Simulation summary

When Cu2ZnSi2 (C2/m) (+1% biaxial strain parallel to (001)) is calculated with r2SCAN, the unit-cell edge length a is 5.198 Å, the b-axis lattice constant is 6.460 Å, the lattice parameter c is 4.537 Å, the ρ_calc is 5.605 g/cm³, the mean nearest-neighbour (NN) spacing is 2.405 Å and the smallest first-neighbour distance of copper is 2.377 Å.

In the lab, WOCl2 (monoclinic) shows a density of 5.92 g/cm³. We ran r2SCAN+rVV10 on tungsten oxydichloride (WOCl2) (C2/m) and found that its unit-cell edge length a is 12.89 Å, its b-axis lattice constant is 3.785 Å, its lattice parameter c is 6.426 Å, its ρ_calc is 5.946 g/cm³, its mean nearest-neighbour (NN) spacing is 2.166 Å and its cell angle beta (conventional cell) is 105.3 degrees.

Experiment gives C12H12Br4CuN2 (P-1) a = 6.244, b = 7.459, c = 9.59 Å (single crystal, 120 K, single-crystal X-ray diffraction, on the paper's own axes). We ran r2SCAN+D3(BJ) on C12H12Br4CuN2 (P-1) (+0.8% biaxial strain parallel to (100)) and found that its unit-cell edge length a is 6.725 Å, its b-axis lattice constant is 7.554 Å, its lattice parameter c is 8.491 Å, its ρ_calc is 2.502 g/cm³, its mean nearest-neighbour (NN) spacing is 1.314 Å and its smallest first-neighbour distance of copper is 2.416 Å.

Experimentally, RbAuF6 (R-3) has a = 7.638 Å (powder X-ray diffraction). When RbAuF6 (R-3) is calculated with HSE06, the unit-cell edge length a is 7.800 Å, the lattice parameter c is 7.743 Å and the ρ_calc is 4.841 g/cm³.

When Ga3Se2S (P3m1) is calculated with HSE06+D3, the unit-cell edge length a is 3.701 Å, the lattice parameter c is 24.25 Å, the ρ_calc is 4.609 g/cm³, the mean nearest-neighbour (NN) spacing is 2.414 Å, the smallest first-neighbour distance of gallium is 2.363 Å and the distance from Ga to its farthest first-shell neighbor is 2.456 Å.

We ran PBEsol on MnWP2 (P63/mmc) and found that its unit-cell edge length a is 3.207 Å, its lattice parameter c is 11.82 Å, its ρ_calc is 9.486 g/cm³ and its mean nearest-neighbour (NN) spacing is 2.333 Å.

We ran HSE06 on Sr2AlNbO6 (P4/mmm) (-1% uniaxial strain along [001]) and found that its unit-cell edge length a is 3.928 Å, its lattice parameter c is 7.713 Å, its ρ_calc is 5.457 g/cm³, its mean nearest-neighbour (NN) spacing is 2.073 Å, its smallest first-neighbour distance of niobium is 1.931 Å and its distance from Nb to its farthest first-shell neighbor is 1.964 Å.

We ran HSE06+D3 on C16H11BrO (P21/c) (1 GPa) and found that its unit-cell edge length a is 8.942 Å, its b-axis lattice constant is 7.943 Å, its lattice parameter c is 17.18 Å, its ρ_calc is 1.744 g/cm³, its mean nearest-neighbour (NN) spacing is 1.175 Å and its smallest first-neighbour distance of oxygen is 1.213 Å.

We ran r2SCAN on LiGa6Al (P4/mmm) (10 GPa) (remark: doubtful: the k-mesh, or the interpolation on it, may be too coarse) and found that its unit-cell edge length a is 3.862 Å and its lattice parameter c is 7.871 Å.

We ran r2SCAN on NbV2Si (Ama2) and found that its unit-cell edge length a is 4.881 Å, its b-axis lattice constant is 6.807 Å, its lattice parameter c is 6.793 Å, its ρ_calc is 6.560 g/cm³ and its mean nearest-neighbour (NN) spacing is 2.444 Å.

We ran PBE+U on Eu3RhB4 (Immm) and found that its unit-cell edge length a is 4.920 Å, its b-axis lattice constant is 5.399 Å and its lattice parameter c is 11.65 Å.

Experiment gives AgAlTe2 (I-42d) a = 6.309, c = 11.85 Å (chalcopyrite, 298 K). We ran PBEsol on chalcopyrite silver aluminium telluride and found that its unit-cell edge length a is 6.284 Å, its lattice parameter c is 12.12 Å, its ρ_calc is 5.414 g/cm³ and its mean nearest-neighbour (NN) spacing is 2.662 Å.

We ran r2SCAN on TiMn4Al (F-43m) (-3% biaxial strain parallel to (111)) and found that its unit-cell edge length a is 6.555 Å, its ρ_calc is 6.965 g/cm³, its mean nearest-neighbour (NN) spacing is 2.413 Å, its smallest first-neighbour distance of manganese is 2.264 Å, its distance from Mn to its farthest first-shell neighbor is 2.378 Å and its strain perpendicular to the (111) plane is 3.097 %.

In experiments on C2H4N2O2 (P21/c), a = 3.493, b = 6.195, c = 8.952 Å (single crystal, 100 K, single-crystal X-ray diffraction, on the paper's own axes). We ran r2SCAN+D3(BJ) on C2H4N2O2 (P21/c) and found that its unit-cell edge length a is 3.421 Å, its b-axis lattice constant is 6.165 Å, its lattice parameter c is 8.822 Å, its ρ_calc is 1.686 g/cm³, its mean nearest-neighbour (NN) spacing is 1.100 Å and its cell angle beta (conventional cell) is 111.2 degrees.

We ran HSE06 on Ga2Al5P7 (R3m) (+1% uniaxial deformation along [11-20]) and found that its unit-cell edge length a is 3.865 Å, its lattice parameter c is 66.14 Å, its ρ_calc is 2.841 g/cm³, its mean nearest-neighbour (NN) spacing is 2.366 Å, its smallest first-neighbour distance of phosphorus is 2.365 Å and its distance from P to its farthest first-shell neighbor is 2.375 Å.

In the lab, unstrained ZnS (4H, P63mc) shows a = 3.814, c = 12.46 Å. In the lab, unstrained ZnS (wurtzite, P63mc) shows a density of 4 g/cm³. We ran PBEsol on 4H-ZnS (P63mc) (+1% uniaxial strain along [0001]) and found that its unit-cell edge length a is 3.777 Å, its lattice parameter c is 12.52 Å, its ρ_calc is 4.184 g/cm³, its mean nearest-neighbour (NN) spacing is 2.323 Å, its smallest first-neighbour distance of zinc is 2.322 Å and its distance from Zn to its farthest first-shell neighbor is 2.334 Å.